compound	symmetry	theory	formation enthalpy [eV per atom]	experiment
Na4 O4 Si1	No. 2	r2SCAN meta-GGA	-2.29	formation enthalpy -503.5 kcal/mol (298 K)
B4 Dy1 W1	No. 55	r2SCAN meta-GGA	-0.65	-
NaLa2OsO6	P21/c	r2SCAN meta-GGA	-2.67	-
In1 Re1 Zr2	No. 225	r2SCAN meta-GGA	-0.25	-
P1 S2	No. 4	r2SCAN+rVV10	-0.12	-
Ge1 Lu1 Ru1	No. 62	r2SCAN+rVV10	-0.78	-
Ni5 Sc4 Ti1	No. 123	r2SCAN meta-GGA	-0.44	-
Al1 Ga1 Mg1 Te4	No. 82	r2SCAN meta-GGA	-0.66	-
Na$_{2}$H$_{2}$P$_{2}$O$_{7}$·6H$_{2}$O	No. 15	HSE06+D3	-1.51	Na2H2P2O7(H2O)6 (phase not stated): formation enthalpy -1085.5 kcal/mol (298 K)
Y4Ni3Pb4	R3	r2SCAN meta-GGA	-0.31	-
DyNiSn	Pnma	r2SCAN meta-GGA	-0.71	-
Pt6 Si5	No. 11	r2SCAN meta-GGA	-0.71	-
Gd2HgO4	C2/m	HSE06 hybrid DFT	-2.65	-
B1 TbTe	-	r2SCAN+rVV10	-1.56	formation enthalpy -340 kJ/mol (powder, 298 K, EMF of concentration cells)
Bi1 Cr1 O6 Te1	No. 163	r2SCAN meta-GGA	-1.59	-
Cr5 Ga1	No. 164	r2SCAN meta-GGA	-0.04	-